DFT results

1. RbBr [R3m, no. 160], fixed RbCl cell: HISS calculated Eg (direct) 6.103 eV, harmonic mean of the directional hole effective masses 1.276 mₑ; vs experiment: unstrained RbBr (rocksalt, Fm-3m): band gap = 7.4 eV
2. In7GaSe4S4 [P3m1, no. 156], under 0.5 GPa pressure: LDA calculated Eg (direct) 0.478 eV
3. Hf2TiPtSe8 [P2/m, no. 10], under 2 GPa pressure: HSE06 (remark: doubtful) calculated Eg (direct) 0.432 eV
4. C12H4N2S2 [P-1]: HISS calculated Eg (direct) 1.201 eV
5. CdPb2ZnO4 [Imm2, no. 44], under 5 GPa pressure: HSE06 calculated Eg (direct) 2.357 eV, harmonic mean of the directional hole effective masses 0.856 mₑ
6. Sn3Ge2Si7 [P3m1, no. 156], biaxially strained by -2% in the (11-20) plane: HSE06 calculated Eg (direct) 0.604 eV
7. Na2AuGaF6 [C2/m]: r2SCAN calculated Eg (direct) 3.566 eV
8. Cu2Ga4S6IBr [P1, no. 1]: HSE06 calculated Eg (direct) 2.241 eV
9. CuNb13O33 [C2/m, no. 12], biaxially strained by +1.5% in the (100) plane: WC calculated Eg (direct) 1.054 eV
10. Sr6CSCl6 [P4/mmm, no. 123]: r2SCAN0 calculated Eg (direct) 0.614 eV
11. Pb2GeO4 [I4/mmm, no. 139], under 16 GPa pressure: HSE06 calculated Eg (direct) 3.063 eV, harmonic mean of the directional hole effective masses 0.551 mₑ
12. Sr3Al2O6 [I4/mmm, no. 139]: revPBE0 calculated Eg (direct) 4.636 eV; vs experiment: Sr3Al2O6 (Pa-3): band gap = 6.3 eV
13. MgLa2HfO6 [R3]: HSE06 calculated Eg (direct) 6.448 eV, 50th-percentile optical transition energy 10.41 eV
14. MgGa2Se4 [P-42m], on the lattice of MgIn2Se4: TPSSh calculated Eg (direct) 1.565 eV; vs experiment: unstrained MgGa2Se4 (defect chalcopyrite-like, tetragonal, I-4): band gap = 2.96 eV (powder, 300 K, UV-Vis-NIR diffuse reflectance)
15. Al3B2Sb5 [I-4m2, no. 119], biaxially strained by -4.5% in the (001) plane: MGGAC calculated Eg (direct) 0.739 eV
16. 27H-SiC, +1% biaxial (0001) strain at constant perpendicular cell length: PBEsol calculated Eg (direct) 2.955 eV; vs experiment: unstrained SiC (cubic, F-43m): smallest direct gap = 6.0 eV (300 K)